Calculated properties

Q: What does HSE06 give for cubic potassium metaniobate (+1% (001) biaxial strain)?
A: The theoretical minimum vertical band gap is 3.399 eV.

Task: estimate the PBE0 result for cubic BaTiO3 (barium metatitanate) in Pm-3m, #221 (with the lattice vectors of SrTiO3).
Answer: theoretical minimum vertical band gap 4.028 eV
When unstrained BaTiO3 (Pm-3m) is measured, the band gap is 3.41 eV (thermal gap from high-temperature equilibrium conductivity (above 600 C), conductivity minimum vs PO2).

Task: estimate the PBE result for cubic K2BiNbO6 in Fm-3m, #225 (with the lattice vectors of K2TaNbO6).
Answer: theoretical minimum vertical band gap 0.617 eV

Task: estimate the PBE0@PBE result for rhombohedral Ag2AlBZrO6 in R3m, #160.
Answer: theoretical minimum vertical band gap 3.318 eV

Q: What does PBE+D3(BJ) give for delafossite copper aluminum dioxide in R-3m, #166?
A: The theoretical minimum vertical band gap is 2.466 eV.

Q: What does HSE06@PBE give for monoclinic LaY5Al2O12 in Cm, #8 (sheared by +2.25% between the [001] and [010] axes)?
A: The theoretical minimum vertical band gap is 6.265 eV.

Q: What does GLLB-SC give for Zn2SSe in P3m1?
A: The theoretical minimum vertical band gap is 2.388 eV.

Task: estimate the PBE+U+D3(BJ) result for RbCuH2O2 in C2.
Answer: theoretical minimum vertical band gap 3.041 eV

Task: estimate the PBEsol result for tetragonal ordered W0.75Mo0.25O3 in P4, #75 (-2.4% (100) biaxial strain).
Answer: theoretical minimum vertical band gap 0.773 eV

Q: What does HSE06 give for a 2D form of Sb2Te3 (diantimony tritelluride)?
A: The theoretical minimum vertical band gap is 1.153 eV.

Q: What does PBE give for tetragonal HfZrGeSiO8 in I-4, #82?
A: The theoretical minimum vertical band gap is 4.197 eV.

Q: What does LDA give for ilmenite-type cadmium metastannate (+0.8% uniaxial strain parallel to [0001])?
A: The theoretical minimum vertical band gap is 1.072 eV.
When unstrained CdSnO3 (ilmenite, R-3) is measured, the band gap is 3.07 eV.

Q: What does HSE06 give for orthorhombic Sr2ZrTiO6 in Pmm2, #25?
A: The theoretical minimum vertical band gap is 4.429 eV.

Task: estimate the HSE06@PBE result for monoclinic MgCdZn2O4 in Pm, #6 (+1.6% biaxial strain in (001), no Poisson relaxation).
Answer: theoretical minimum vertical band gap 2.197 eV

Q: What does HSE06 give for alpha-bismuth iron oxide (-2.25% biaxial strain in (0001), no Poisson relaxation)?
A: The theoretical minimum vertical band gap is 3.395 eV and the largest atomic spin magnetic moment is 4.114 μB.
Experiment gives BiFeO3 (R3c) an ordered moment of 3.9 μB (for Fe, give or take 0.2, including the spin that spreads onto neighbouring oxygen, at 5 K, by inelastic neutron scattering, on a single crystal).

Q: What does PW91 give for trigonal ordered Hg0.5Zn0.5S in P3m1, #156?
A: The theoretical minimum vertical band gap is 0.661 eV.